harmonic transition-state theory on RPBE//rev-vdW-DF2 gives CH2CHC* → CHCHC* + H* on the Si-terminated TaSi2(10-12) surface (remark: the surface itself rearranges) a lg(k_fwd/s⁻¹) at 200 °C of 6.8, a lg(k_fwd/s⁻¹) at 300 °C of 7.8, a lg(k_fwd/s⁻¹) at 400 °C of 8.6 and a log₁₀(k_−1/s⁻¹), reverse step, per site with θ = 1 for each reacting adsorbate, T = 300 °C of 4.6.
r2SCAN meta-GGA predicts that O-site B in bixbyite yttria has a number of singly occupied orbitals in the -2 charge state of 1, a number of singly occupied orbitals in the -3 charge state of 0.0, a m_loc(B), q = +4, PAW-sphere projection of 0.00 μB, a m_loc(B), q = +2, PAW-sphere projection of 0.03 μB, a m_loc(B), q = 0, PAW-sphere projection of 0.22 μB and a m_loc(B), q = -2, PAW-sphere projection of 0.30 μB.
r2SCAN meta-GGA predicts that an O atom (bonded to 3 In and 1 Ga; 3.88 Å from the defect) at an O vacancy (charge +2; the missing O was bonded to 3 In and 1 Ga; nearest metals Ga at 2.1 Å, In at 2.4 Å, In at 2.6 Å, Ga at 3.2 Å and In at 3.3 Å) in amorphous In-Ga-O with In:Ga = 2:1 (remark: such values missed their lab check; a learned potential made the glass) has an electric quadrupole coupling constant C_Q of the O-17 nucleus of -1.20 MHz and a quadrupolar asymmetry parameter η_Q of 0.37.
r²SCAN+rVV10 predicts that the reaction O(surface) + F2(g) → 2 F(surface) + 1/2 O2(g) on initially bare amorphous InGaZnO4, after replacing 7.7 O per nm² by 2 F each (1.16 nm² cell) (remark: not checked against measurements; a rebuilt layer, which a real surface needn't reach; one patch of a glass that a learned potential made) has an avg. reaction energy, zero to current coverage of -4.95 eV.
r²SCAN+rVV10 gives the etch step I(g) → I (on its neighbour Si), with the surface's Si-Si parted (the first reaction of I• near the Si-Si chain bond of (*Si)(*SiH)2SiI) on Si(110) terminated with one H per outermost Si atom (in-plane supercell area: 1.25 nm2) (remark: without the halogen atom's spin-orbit coupling) a zero-point energy correction to the transition-state energy, relative to the separated reactants of -0.04 eV, a ZPE correction to E_ads before reaction of -0.05 eV and a zero-point energy correction to the reaction energy, from separated reactants to product of -0.01 eV.
DFT (PBEsol) predicts that polar Pca2₁ Hf0.5Zr0.5O2 containing Sc on 18.8% of cation sites together with compensating O-site vacancies on 4.69% of O sites (0 GPa, Hf13Zr13Sc6O61 quasirandom supercell, single configuration, single domain, 1-axis on the long axis, 3-axis on the polarization vector as defined from cubic fluorite) (remark: not checked against measurements; the polar phase is strongly distorted; a more distorted form of the stress-free polar phase is lower) has a C11 of 323 GPa, a C22 of 389 GPa, a C33 of 398 GPa, a C23 of 130 GPa, a C13 of 104 GPa and a C12 of 131 GPa.
transition-state theory on optB88-vdW//r²SCAN+rVV10 gives MoCl5 adsorbed on a full inhibitor layer of (dimethylamino)dimethyl(octyl)silane (bound by SiMe2(nOct)(NMe2) → SiC11H26N* + CH3*; 1.3 per nm²) on clean (110) facet of W (1.48 nm² supercell, gas pressure 10 Pa) (remark: not checked against measurements; the inhibitors move aside, over an unknown barrier; with estimated vibrations) a log10 of the equilibrium fractional coverage by the intact molecule at 400 °C, ignoring reactions of 0.0.
r²SCAN+rVV10 predicts that the reaction O-Hf(C5H5)(NMe2)2* + NH3 → O-Hf(C5H5)(NH2)(NMe2)* + HNMe2 (co-reactant's ligand exchange; following O-H* + HfCp(NMe2)3 → O-Hf(C5H5)(NMe2)2* + HNMe2; the grafted Hf is bonded to one O of the surface) on α-cristobalite SiO2(101) surface with a single-silanol density of 4.9 nm⁻² (1.63 nm² simulation cell) (remark: not checked against measurements; other bonds change too) has an energy of the separated products relative to the separated reactants of 0.14 eV, a reaction energy from separated reactants to adsorbed products, before desorption of -0.38 eV and a desorption energy of the gas-phase product of 0.52 eV.
RPBE//r²SCAN+rVV10 gives the reaction Ga(py)2* + 3 F* → Ga vacancy + GaF3(py)2(g) (py = pyridine) at a top Ga atom (originally bonded to 5 F) on fivefold-coordinated site on GaF3(01-12) (in-plane supercell area: 2.01 nm2) (remark: not checked against measurements; a state may be metastable) a desorption energy of the volatile etch product of 0.90 eV.
transition-state theory on optB88-vdW//r²SCAN+rVV10 predicts that the reaction MoCl5 → MoCl4* + Cl* at a full inhibitor layer of acetylacetone (enol) (bound by Hacac → C5H7O2* + ½ H2; 2.5 per nm²), less one molecule per cell, on clean (0001) facet of Ru (1.57 nm² supercell, gas pressure 10 Pa) (remark: not checked against measurements; its electronic state is in doubt; with estimated vibrations) has a log10 of the net rate per site in s⁻¹ at 250 °C, ignoring competing reactions of 4.1, a log10 of the net rate per site in s⁻¹ at 400 °C, ignoring competing reactions of 4.1 and a log10 of the net rate per site in s⁻¹ at 550 °C, ignoring competing reactions of 4.0.
PBEsol + Boltzmann transport with a constant mean free path gives L12 YPt3 in Pm-3m (r2SCAN structure) (remark: the same calculation in r2SCAN missed its lab check) an effective carrier density derived from the magnitude of the averaged Hall coefficient at 295 K of 1.93 ×10²² cm⁻³ and a Hall mobility at 295 K divided by the mean free path in nm of 3.05 cm²/Vs.
LAK on r²SCAN geometries gives InAs (F-43m) with C replacing 3.7% of the In atoms (6.6×10²⁰ cm⁻³) (without spin-orbit coupling, r2SCAN+rVV10 cell size and shape kept as before doping, periodically spaced neutral dopants) (remark: not checked against measurements) a calculated energy gap of the pure host crystal of 0.592 eV.
ωB97M-V//ωB97X-D3(BJ) gives the gas-phase dissociation Ru(CO)4⁺ → Ru(CO)3 + CO⁺ (remark: not checked against measurements) a 0 K dissociation energy of 8.69 eV.
r²SCAN+rVV10 gives a β-Ga2O3(001) slab in vacuum (6 cation layers, bulk space group C2/m) (2×1 slab supercell, top and bottom each binding 1 NH3 per 37 Å² cell, (hkl) in the 12.2 × 3.0 × 5.8 Å setting) (remark: not checked against measurements) a tensile surface stress along the 6.08 Å in-plane lattice vector (compression negative) of 2.16 N/m, a surface stress f_⊥ (perpendicular to the 6.08 Å cell edge, positive for tension) of -1.61 N/m and an absolute in-plane shear surface stress parallel to the 6.08 Å cell edge of 0.02 N/m.
DD-r²SCAN gives Hf-site Y in monoclinic hafnia in P2_1/c (spin state with total moment 2 μB for defect charge +1 and 1 μB for defect charge 0) (remark: the same atoms are lower as another defect) a mass-weighted atomic displacement between the relaxed +1 and 0 charge states of 3.58 amu^½ Å and a max. atomic displacement, +1/0 of 0.17 Å.
rev-vdW-DF2 predicts that the reaction MoHCp2* → MoH(Cp)* + (Cp)* on Mo(110) (remark: this method missed its lab check; the saddle has no imaginary mode on a rigid slab) has a forward activation barrier from the adsorbed reactant of 0.30 eV.
PBEsol on r²SCAN geometries predicts that interstitial C (in the electrode's outer plane; nearest its centre are C at 0.0 Å, N at 1.3 Å and Ti at 2.0 Å) in a stack of amorphous HfO2 sandwiched between TiN(001) electrodes with 5.2 additional O atoms/nm² (remark: atoms' shifts narrowly missed their lab check; one small model of the interface; the stack has a lower, rebuilt form; includes a wider rearrangement of the stack; atoms move off their sites) has an initial-state contribution to the defect-induced N 1s binding-energy shift ΔE_B of an individual atom 3.0 Å from the defect center (algebraically 3rd highest of 3 distinct shifts at that distance) of -0.36 eV, a change in N 1s binding energy on introducing the defect (initial-state model, single-atom value, 2nd highest among 3 kinds of site 3.0 Å from the defect centre) of -0.15 eV, an initial-state N 1s core-level shift (CLS) in binding energy due to the defect for a single atom at 3.0 Å from its centre (highest in value of 3 inequivalent sites there) of 0.01 eV, an initial-state contribution to the defect-induced N 1s binding-energy shift ΔE_B of an individual atom 3.1 Å from the defect center (algebraically 3rd highest of 3 distinct shifts at that distance) of -0.35 eV, an initial-state N 1s binding-energy shift caused by the defect (mean over 3 atoms 3.1 Å from the defect's centre, the 2nd highest in value of 3 sorts there) of -0.05 eV and an initial-state N 1s core-level shift (CLS) in binding energy due to the defect for a single atom at 3.1 Å from its centre (highest in value of 3 inequivalent sites there) of 0.01 eV.
rev-vdW-DF2//r²SCAN+rVV10 predicts that the reaction HfCpCl3 → Hf(C5H5)Cl2* + Cl* (with one of the surface's OH pulled off it and onto the Hf, so that the unit has no bond to the surface; HfCpCl3 = trichloro(cyclopentadienyl)hafnium) on Cu2O(100) with a bridging OH density of 5.6 nm⁻², as a model of the native oxide on Cu (1.43 nm² periodic slab model) (remark: not checked against measurements; a product has no bond to the surface, and might desorb) has an adsorbed-product state energy with respect to the isolated reactants of -1.19 eV.
LAK + Landauer transport gives interstitial C at the Σ5 (210)[001] symmetric tilt grain boundary in CsCl-type RuAl (0.84 solute atoms per nm²) (remark: the same calculation in r2SCAN missed its lab check on pure metals' clean boundaries; may not be converged) a ΔRA relative to the clean boundary of 0.2 fΩ m², a resistance-area product of 2.15 fΩ m², a mean probability of electron backscattering at the interface of 74.1 % and a ballistic Landauer conductance per unit area of 0.3443 ×10¹⁵ S/m².
r²SCAN+rVV10 predicts that one H2S molecule on free-standing graphene with a six-atom hole (one ring) whose 6 rim atoms each carry one H (at the transition state for passing through) has a harmonic frequency of the guest's 7th highest mode (frozen sheet) of 273 cm⁻¹, a harmonic frequency of the guest's 8th highest mode (frozen sheet) of 241 cm⁻¹ and a ν_imag along the path (sheet atoms frozen) of 154 cm⁻¹.
r²SCAN+rVV10 gives MoCl5 adsorbed on a full inhibitor layer of ethanol (bound by EtOH + OH* → C2H5O* + H2O; 5.4 per nm²), less one molecule per cell, on a-Al2O3 slab with 7.2 surface OH per nm² (1.11 nm² periodic slab model) (remark: one patch of a glass that a learned potential made; the slab has a lower form) a d_min(Cl_molecule–Al_surface) of 2.67 Å, a height of the precursor Mo atom above the topmost heavy atom of the undisturbed layer of 0.2 Å and an adsorbate net charge from Bader analysis of -0.22 e.
When V2B3 (Cmcm) is measured, a = 3.06, b = 18.429, c = 2.984 Å (diffraction, on the paper's own axes). DFT (PBEsol) predicts that V2B3 in Cmcm has a lattice constant a of 3.0009 Å, a unit cell dimension b of 18.292 Å and a c-axis length of 2.9621 Å.
HSE06 hybrid DFT gives a Ta interstitial in ScAl7N8 in Cm (chemically ordered alloy) a shortest Ta–N separation, defect charge +5 of 1.89 Å, a shortest Ta–N separation, defect charge +4 of 1.98 Å, a shortest Ta–N separation, defect charge +3 of 2.08 Å, a shortest Ta–N separation, defect charge +2 of 2.18 Å, a shortest Ta–N separation, defect charge +1 of 2.17 Å and a shortest Ta–N separation, defect charge 0 of 2.26 Å.
r²SCAN+rVV10 gives one Ar atom in amorphous hydrogenated silicon nitride (SiN:H) with 20 atomic percent hydrogen (simulation cell Si44N62H26) (at the minimum-energy site of one simulation cell, centre 2.73 Å from the closest atom of the guest-free glass, closest contact Ar···H = 2.73 Å) (remark: not checked against measurements; the glass is a bond-switching model) a solution energy E_sol (gas-phase reference, negative = bound) of -0.32 eV and a ZPE correction to the solution energy of 0.01 eV.
PBEsol on HSE06 geometries gives the model's only Ga atom bonded to three N and one H in the GaN in a stack of Al2O3 on (0001)-oriented GaN (remark: atoms' shifts narrowly missed their lab check; one small model of the interface; the glass has partly ordered) an initial-state Ga 2p binding-energy shift (relative to the mean line inside the GaN) of -0.27 eV.
BEEF-vdW on rescaled rev-vdW-DF2 geometries predicts that N in place of one Si atom 2.5 Å below the Si-terminated tetragonal WSi2(112) surface (N relaxes off the site) (remark: the same calculation in rev-vdW-DF2 missed its lab check on pure metals; metastable, as a structure with a displaced host atom lies lower) has a N-on-Si defect formation energy E_f (chemical potentials: gas-phase NH3 − 3/2 H2 for N, elemental solid for Si) of 3.11 eV and an E_segr from a like site at 4.4 Å depth to this site (negative if exothermic) of -1.12 eV.
LDA on r²SCAN+rVV10 geometries gives a shorted capacitor of polar (Pca21) Hf0.5Zr0.5O2 (001) between Mo(110) electrodes (8 cation planes thick, ordered alloy, bcc Mo strained to fit the film, abrupt single-domain model, polarization counted from cubic fluorite, with 1 O removed for each outermost cation at its top interface, polarized toward the top interface) (remark: not checked against measurements) a change in electron barrier height at the top interface relative to the stoichiometric interface of -0.79 eV.
harmonic transition-state theory on rev-vdW-DF2 gives CH2OH_ads → HCHO_ads + H_ads on aluminum-terminated theta-phase CuAl2(001) (remark: this method missed its lab check on barriers) a lg(k_fwd/s⁻¹) at 200 °C of 9.3, a lg(k_fwd/s⁻¹) at 300 °C of 9.9, a lg(k_fwd/s⁻¹) at 400 °C of 10.3 and a log₁₀(k_−1/s⁻¹), reverse step, per site with θ = 1 for each reacting adsorbate, T = 300 °C of -0.1.
PBEsol ΔSCF on r²SCAN geometries predicts that an O atom (bonded to 4 Hf at 2.18 to 2.33 Å; 2.2 Å from the defect's centre; 4.6 Å into the amorphous HfO2 from the electrode's outer plane) at an O vacancy (3.3 Å into the amorphous HfO2 from the electrode's outer plane) in a stack of HfO2 (amorphous) between the (0001) faces of two ruthenium electrodes (remark: atoms' shifts narrowly missed their lab check; one small model of the interface; the stack has a lower, rebuilt form; the shift's zero is unsure by a few tenths of an eV) has an E_B(O 1s) − ⟨E_B⟩(O 1s in defect-free amorphous HfO2, 3–5.5 Å from the metal) of 0.71 eV, an O 1s binding energy shift due to initial-state effects, taking as reference the mean line 3 to 5.5 Å from the metal in the defect-free amorphous HfO2 layer of 0.96 eV and a final-state component of the O 1s CLS vs. the mean line in defect-free a-HfO2 at 3–5.5 Å from the metal of -0.25 eV.
ωB97M-V//ωB97X-D3(BJ) predicts that the gas-phase ion-pair formation e⁻ + NHEt → C2H5⁺ + NH⁻ + e⁻ (parent molecule: ethylaminyl radical) (remark: not checked against measurements) has a reaction threshold energy from thermochemistry at 0 K of 11.05 eV.
r²SCAN + transition-state theory predicts that an O vacancy in amorphous In-Ga-Zn oxide (In:Ga:Zn = 1:3:6) (154-atom sample no. 7) (remark: a learned potential made the glass; not checked against measurements) has a log10 of the defect diffusion coefficient in cm²/s for charge state +2 at 100 °C of -27.5, a log10 of the defect diffusion coefficient in cm²/s for charge state +2 at 200 °C of -22.2, a log10 of the defect diffusion coefficient in cm²/s for charge state +2 at 300 °C of -18.7 and a log10 of the defect diffusion coefficient in cm²/s for charge state +2 at 400 °C of -16.2.
optB88-vdW//rev-vdW-DF2 gives SiH2Cl_ad on the Si termination of tetragonal MoSi2(112) already bearing O adatoms at an areal density of 12.1 nm⁻² (periodic surface cell of 1.24 square nanometres) (remark: the same calculation in rev-vdW-DF2 missed its lab check on clean surfaces; the surface itself rearranges; the layer has a lower arrangement that the search missed; may include a further rebuilding of the surface) an E_form (ref. SiH4(g), HCl(g), H2(g)) of -1.27 eV.